Calculated properties

cristobalite-like boron phosphate
functional: BLYP
bulk modulus: 59 GPa
lab value: bulk modulus = 56 GPa (powder, high-pressure X-ray diffraction)